Hf2CuBeAl2 (space group C2/m); DFT-r2SCAN; cell volume per atom 15.4 A^3/atom
YZr5N8 (space group I-4); DFT-r2SCAN; cell volume per atom 11.4 A^3/atom
Ag7NiAl8Te15I (space group P1); HSEsol; cell volume per atom 29.2 A^3/atom
Ba4Nb9HO16 (space group P4/nmm); DFT-r2SCAN; cell volume per atom 13.4 A^3/atom
LiP3H2 (space group Pc); DFT-r2SCAN; cell volume per atom 17.2 A^3/atom
ordered Sn0.1Ge0.2Si0.7 (space group I-4m2); DFT-r2SCAN; cell volume per atom 21.9 A^3/atom
CdZn3In2Al2As4S4 (space group P1); DFT-r2SCAN; cell volume per atom 23.2 A^3/atom
Y2Zr5N8 (space group R-3m); DFT-r2SCAN; cell volume per atom 12.9 A^3/atom
Sc3Hf6Co8 (space group P2/m); DFT-r2SCAN; cell volume per atom 16.2 A^3/atom
Ni9IrGe2 (space group Cmmm); DFT-r2SCAN; cell volume per atom 11.3 A^3/atom
Hf2IrPdSnAs (space group R3m); DFT-r2SCAN; cell volume per atom 20.0 A^3/atom
HfSi2N4 (space group P-3m1); DFT-r2SCAN; cell volume per atom 11.2 A^3/atom
Al8C3N4 (space group Cm); r2SCANh; cell volume per atom 10.8 A^3/atom [measured: Al8C3N4 (R-3m): volume 10.93 Å³/atom (diffraction)]
GdIn6GaSe20 (space group P2); r2SCAN+rVV10; cell volume per atom 28.4 A^3/atom
Mg13InTe7Se7 (space group R3); HSEsol; cell volume per atom 29.6 A^3/atom
Cs2PrTe2Br (space group P-3m1); r2SCAN+rVV10; cell volume per atom 43.0 A^3/atom
Sr5MoO8 (space group Pnnm); DFT-r2SCAN; cell volume per atom 15.6 A^3/atom
Ta18N29 (space group Cm), non-spin-polarized; DFT-r2SCAN; cell volume per atom 13.0 A^3/atom
Zn4O(AsO4)2 (space group P21/c); DFT-r2SCAN; cell volume per atom 11.9 A^3/atom [measured: volume 11.92 Å³/atom (diffraction)]
As2S15 (space group C2/c); r2SCAN+rVV10; cell volume per atom 25.9 A^3/atom
PdPtSi (space group I-4m2); DFT-r2SCAN; cell volume per atom 15.3 A^3/atom
Ca4Fe14O25 (space group C2); r2SCAN+U; cell volume per atom 11.5 A^3/atom
CsAc3SbAsTe2 (space group P2/m); r2SCAN+rVV10; cell volume per atom 40.4 A^3/atom
AgBiF4 (space group P4/mmm); r2SCAN0; cell volume per atom 15.0 A^3/atom
NaGdOs3Si3 (space group P4/nmm); DFT-r2SCAN; cell volume per atom 17.8 A^3/atom
Mg4Rh2CuAgSb4 (space group Pc); r2SCAN+rVV10; cell volume per atom 20.3 A^3/atom
Al2O3 (space group C2/c); DFT-r2SCAN; cell volume per atom 9.2 A^3/atom [measured: Al2O3 (R-3c): volume 8.47 Å³/atom (diffraction)]
Ti2TaSn2C2 (space group P-3m1); DFT-r2SCAN; cell volume per atom 15.3 A^3/atom
Ca3PdAu2Sn3 (space group P-62m); r2SCAN+rVV10; cell volume per atom 22.8 A^3/atom
CaNdNiTaO6 (space group P2_1); r2SCAN+U; cell volume per atom 12.1 A^3/atom
NaCaSb (space group F-43m); r2SCAN+rVV10; cell volume per atom 32.8 A^3/atom
Mn2Si(P2O7)2 (space group C2/c); r2SCAN+U; cell volume per atom 12.5 A^3/atom [measured: volume 12.35 Å³/atom (diffraction)]